{"formula": "gamma-iron", "measured": "a = 3.656 Å (γ, fcc, high-temperature phase, above 908 C), density = 7.65 g/cm³ (γ, fcc, high-temperature phase)", "xc": "PBE", "unit-cell parameter a [Å]": 3.481, "crystal density [g cm⁻³]": 8.793, "nearest-neighbor distance averaged over all atoms [Å]": 2.462, "mean nearest-neighbour (NN) distance of iron for a coordination number of 12 [Å]": 2.462}
{"formula": "Pd2Ni2SiGe3", "sg": "Pm", "case": "Al substituting for Si, 1 in 4", "xc": "r2SCAN", "unit-cell parameter a [Å]": 5.520, "b lattice parameter [Å]": 3.464, "unit-cell parameter c [Å]": 6.050, "mean distance between the dopant and its 8 nearest neighbours [Å]": 2.581, "atomic volume change ΔΩ/Ω_0 [%]": 0.250}
{"formula": "AsIn2N", "sg": "R3m", "case": "cadmium replacing indium (CdIn) (3-fold site), 12.5% Cd-doped, at a (0001) biaxial strain of -2% (ordered structure's axes)", "xc": "PBE", "unit-cell parameter a [Å]": 3.847, "unit-cell parameter c [Å]": 20.38, "mean distance between the dopant and its 3 nearest neighbours [Å]": 2.361, "atomic volume change ΔΩ/Ω_0 [%]": 0.527}
{"formula": "PtSSe", "sg": "P3m1", "case": "nitrogen replacing sulfur (NS) (site 4 of 4), 8.33% N-doped", "xc": "rev-vdW-DF2", "unit-cell parameter a [Å]": 3.662, "unit-cell parameter c [Å]": 19.56, "mean distance between the dopant and its 3 nearest neighbours [Å]": 2.205, "atomic volume change ΔΩ/Ω_0 [%]": -1.891}
{"formula": "CGeSi2", "sg": "R3m", "xc": "PBEsol", "unit-cell parameter a [Å]": 3.403, "unit-cell parameter c [Å]": 35.84}
{"formula": "BaPtSi", "case": "(001) film, about 10 Å thick (on the ordered crystal's own axes)", "xc": "PBEsol", "unit-cell parameter a [Å]": 6.618, "b lattice parameter [Å]": 6.618, "nearest-neighbor distance averaged over all atoms [Å]": 2.593, "vertical height h between the lowest and highest atoms [Å]": 8.568}
{"formula": "GaIn2Te3", "sg": "P-3m1", "xc": "r2SCAN", "unit-cell parameter a [Å]": 4.323, "unit-cell parameter c [Å]": 10.64}
{"formula": "tetragonal zircon BiVO4", "sg": "I41/amd", "measured": "a = 7.3, c = 6.457 Å (powder), density = 6.25 g/cm³ (dreyerite, X-ray)", "xc": "PBE", "unit-cell parameter a [Å]": 7.398, "unit-cell parameter c [Å]": 6.480, "crystal density [g cm⁻³]": 6.066, "nearest-neighbor distance averaged over all atoms [Å]": 1.845, "smallest interatomic separation [Å]": 1.730}
{"formula": "titanium arsenide", "sg": "P63/mmc", "measured": "a = 3.642, c = 12.092 Å (powder XRD)", "xc": "PBE", "unit-cell parameter a [Å]": 3.652, "unit-cell parameter c [Å]": 12.09}
{"formula": "tricobalt tetraoxide", "sg": "Fd-3m", "measured": "a = 8.084 Å (cubic spinel, powder XRD)", "xc": "PBE", "unit-cell parameter a [Å]": 8.115}
{"formula": "CsCl-type thallous iodide", "measured": "a = 4.21 Å (CsCl type), density = 7.45 g/cm³ (red cubic)", "xc": "r2SCAN", "unit-cell parameter a [Å]": 4.245, "crystal density [g cm⁻³]": 7.189, "nearest-neighbor distance averaged over all atoms [Å]": 3.677, "smallest interatomic separation [Å]": 3.677}
{"formula": "Cu2Ga2S3Se", "sg": "C2", "xc": "PBEsol", "unit-cell parameter a [Å]": 11.95, "b lattice parameter [Å]": 5.370, "unit-cell parameter c [Å]": 5.385}
{"formula": "magnesium germanium nitride", "sg": "P3m1", "case": "aluminum replacing germanium (AlGe), 1-in-9 replacement", "xc": "PBE", "unit-cell parameter a [Å]": 3.231, "unit-cell parameter c [Å]": 5.429, "average distance from the dopant atom to the nearest neighboring atom [Å]": 1.818, "atomic volume change ΔΩ/Ω_0 [%]": -0.605}
{"formula": "Ge4SeSnTe4", "sg": "Cm", "case": "arsenic replacing tellurium (AsTe) (site 4 of 4), 1-in-12 replacement", "xc": "r2SCAN+rVV10", "unit-cell parameter a [Å]": 7.125, "b lattice parameter [Å]": 4.179, "unit-cell parameter c [Å]": 17.94, "mean distance between the dopant and its 3 nearest neighbours [Å]": 2.581, "atomic volume change ΔΩ/Ω_0 [%]": -2.894}
{"formula": "ScBi2GaO6", "sg": "R3", "case": "Cd substituting for Bi (site 1 of 2), 1 in 8", "xc": "PBEsol", "unit-cell parameter a [Å]": 5.579, "unit-cell parameter c [Å]": 14.01, "mean distance between the dopant and its 6 nearest neighbours [Å]": 2.407, "atomic volume change ΔΩ/Ω_0 [%]": -1.359}
{"formula": "C2MoSi", "sg": "P3m1", "case": "nitrogen replacing carbon (NC) (next to 4 Mo), 1-in-16 replacement", "xc": "LDA", "unit-cell parameter a [Å]": 3.077, "unit-cell parameter c [Å]": 10.91, "mean distance between the dopant and its 4 nearest neighbours [Å]": 1.955, "atomic volume change ΔΩ/Ω_0 [%]": -0.324}
{"formula": "YSi2", "sg": "P6/mmm", "case": "Hf substituting for Y, 1 in 12", "xc": "r2SCAN", "unit-cell parameter a [Å]": 4.060, "unit-cell parameter c [Å]": 3.946, "mean distance between the dopant and its 12 nearest neighbours [Å]": 3.004, "atomic volume change ΔΩ/Ω_0 [%]": -1.504}
{"formula": "Y3ScO6", "sg": "R3", "xc": "PBE", "unit-cell parameter a [Å]": 5.697, "unit-cell parameter c [Å]": 14.93}
{"formula": "LaO6ScY2", "sg": "R3", "xc": "PBE", "unit-cell parameter a [Å]": 5.818, "unit-cell parameter c [Å]": 14.81}
{"formula": "hafnium diselenide", "case": "2D form", "xc": "PBEsol", "unit-cell parameter a [Å]": 3.710, "vertical height h between the lowest and highest atoms [Å]": 3.150}
{"formula": "MnPtGa", "sg": "P63/mmc", "measured": "a = 4.328, c = 5.576 Å (diffraction)", "xc": "LDA", "unit-cell parameter a [Å]": 4.257, "unit-cell parameter c [Å]": 5.247}
{"formula": "Ba2PdO3", "sg": "Immm", "measured": "a = 3.836, b = 4.08, c = 13.335 Å (diffraction, on the paper's own axes)", "xc": "PBEsol", "unit-cell parameter a [Å]": 3.823, "b lattice parameter [Å]": 4.082, "unit-cell parameter c [Å]": 13.22}
{"formula": "Hf2S3Se", "sg": "P3m1", "case": "indium replacing hafnium (InHf) (next to 6 S), 1-in-8 replacement", "xc": "r2SCAN+D3(BJ)", "unit-cell parameter a [Å]": 3.672, "unit-cell parameter c [Å]": 11.75, "mean distance between the dopant and its 6 nearest neighbours [Å]": 2.615, "atomic volume change ΔΩ/Ω_0 [%]": -0.777}
{"formula": "B2 CuPd", "sg": "Pm-3m", "case": "Mn substituting for Cu, 1 in 16", "xc": "PBEsol", "unit-cell parameter a [Å]": 2.967, "mean distance between the dopant and its 8 nearest neighbours [Å]": 2.578, "atomic volume change ΔΩ/Ω_0 [%]": 0.474}
{"formula": "MoSi8Ti3", "sg": "C222", "xc": "PBEsol", "unit-cell parameter a [Å]": 4.721, "b lattice parameter [Å]": 8.158, "unit-cell parameter c [Å]": 8.488}
{"formula": "Nb2S5Se3W2", "sg": "P3m1", "case": "vanadium replacing tungsten (next to 3 S and 3 Se), 12.5% V-doped", "xc": "PBE+D3(BJ)", "unit-cell parameter a [Å]": 3.271, "unit-cell parameter c [Å]": 24.52, "mean distance between the dopant and its 6 nearest neighbours [Å]": 2.431, "atomic volume change ΔΩ/Ω_0 [%]": -0.084}
{"formula": "Al3GaO6", "sg": "Cm", "xc": "PBE", "unit-cell parameter a [Å]": 12.05, "b lattice parameter [Å]": 2.966, "unit-cell parameter c [Å]": 5.731}
{"formula": "MoTe4W", "sg": "Cm", "case": "chromium replacing tungsten (CrW), 1-in-6 replacement", "xc": "r2SCAN+rVV10", "unit-cell parameter a [Å]": 14.35, "b lattice parameter [Å]": 3.554, "unit-cell parameter c [Å]": 6.155, "mean distance between the dopant and its 6 nearest neighbours [Å]": 2.680, "atomic volume change ΔΩ/Ω_0 [%]": 0.069}
{"formula": "rutile-type manganese difluoride", "measured": "a = 4.873 Å (rutile)", "xc": "PBE", "unit-cell parameter a [Å]": 4.935, "unit-cell parameter c [Å]": 3.322}
{"formula": "CHfNZr", "sg": "R3m", "case": "phosphorus replacing nitrogen (PN) (next to 6 Hf), 1-in-8 replacement", "xc": "PBEsol", "unit-cell parameter a [Å]": 3.279, "unit-cell parameter c [Å]": 32.08, "mean distance between the dopant and its 6 nearest neighbours [Å]": 2.436, "atomic volume change ΔΩ/Ω_0 [%]": 3.163}
{"formula": "Ag4HfS4", "sg": "I-42m", "case": "selenium replacing sulfur (SeS), 1-in-16 replacement", "xc": "PBE", "unit-cell parameter a [Å]": 6.129, "unit-cell parameter c [Å]": 11.42, "mean distance between the dopant and its 5 nearest neighbours [Å]": 2.668, "atomic volume change ΔΩ/Ω_0 [%]": 0.796}
{"formula": "GeLaPt2Si", "sg": "P4/nmm", "xc": "PBE", "unit-cell parameter a [Å]": 4.369, "unit-cell parameter c [Å]": 10.06, "crystal density [g cm⁻³]": 10.89, "nearest-neighbor distance averaged over all atoms [Å]": 2.662, "smallest interatomic separation [Å]": 2.459}